Simulation summary

At the GGA-PBEsol level, trigonal Al<sub>4</sub>As<sub>5</sub>In<sub>2</sub>Sb [#156] ((0001)-plane biaxial strain: +1%, cell clamped out of plane) shows an electron effective mass of 0.06 m_0.
At the PBE0 level, HfSnSe4 [P-3m1] shows a calculated min. direct gap of 2.465 eV.
According to r2SCAN+D3(BJ)-ATM+SOC, rhombohedral Cu<sub>2</sub>Pd<sub>4</sub>SiY [#166] (+0.75% biaxial strain parallel to (0001)) has a cell volume per atom of 15.2 Å3/atom.
At the r²SCAN level, monoclinic Ni<sub>2</sub>Si<sub>3</sub>SnSr<sub>2</sub> [#8] (+1.5% [100] uniaxial strain) shows a DOS within ~0.4 eV of E<sub>F</sub> of 0.427 states/eV per atom, an E(ε) − E(0) of 1.354 meV atom⁻¹ and a uniaxial stress (tension positive) of 1.398 GPa.
According to HSE06+D3(BJ), α-tetrathiafulvalene (C6H4S4) [P21/c] (+1.5% biaxial strain in the (001) plane) has a calculated band gap E<sub>g</sub> of 2.28 eV.
At the PET-MAD-S 1.6 (machine-learned potential) level, tetragonal Ag<sub>2</sub>F<sub>8</sub>Sr [#97] shows a cell volume per atom of 16.0 Å3/atom.
At the rVV10 level, monoclinic chromium selenide bromide (CrSeBr) [#12] (120° spin spiral) shows a largest single-site spin moment (m<sub>max</sub>) of 2.678 μ_B and a ΔE relative to the FM-initialised state of 59.05 meV per Cr atom.
According to HSE, Al2Co5Ni [I4/mmm] (remark: doubtful) has a heat of formation of -0.37 eV/atom.
According to r²SCAN, monoclinic Ag<sub>3</sub>RbS<sub>2</sub> [#12] has an electron effective mass of 0.23 m_0.
According to WC, cotunnite (PbCl2) [Pnma] has a calculated band gap E<sub>g</sub> of 3.69 eV. In experiments on it, the band gap is 4.86 eV (probably a direct gap, at an unstated temperature, from optical spectra, on microcrystals embedded in NaCl).
At the GGA-PBEsol level, orthorhombic CoPt<sub>2</sub> [#71] (up-down-up-down spin configuration) shows an average nearest-neighbour interatomic distance of 2.641 Å.
According to PET-OMat-S (machine-learned potential), tetragonal AuMnPd [#107] (remark: not the ground state; without LO-TO splitting) has an ω<sub>max</sub>(Γ) of 186 1/cm.
At the PBEsol+SOC level, TiCo3B2 [P6/mmm] shows a calculated band gap E<sub>g</sub> of 0.00 eV.
According to r²SCAN, CaAgSn2 [P4/nmm] has a heat of formation of -0.32 eV/atom.
According to BLYP, Y2Si2O7 [Fd-3m] (+1% uniaxial strain along [110]) has an E(ε) − E(0) of 0.868 meV atom⁻¹ and a uniaxial stress (tension positive) of 2.899 GPa.
According to GGA-PBEsol, monoclinic Ag<sub>5</sub>Au<sub>2</sub> [#12] (-2% biaxial strain parallel to (100)) has a cell volume per atom of 16.5 Å3/atom.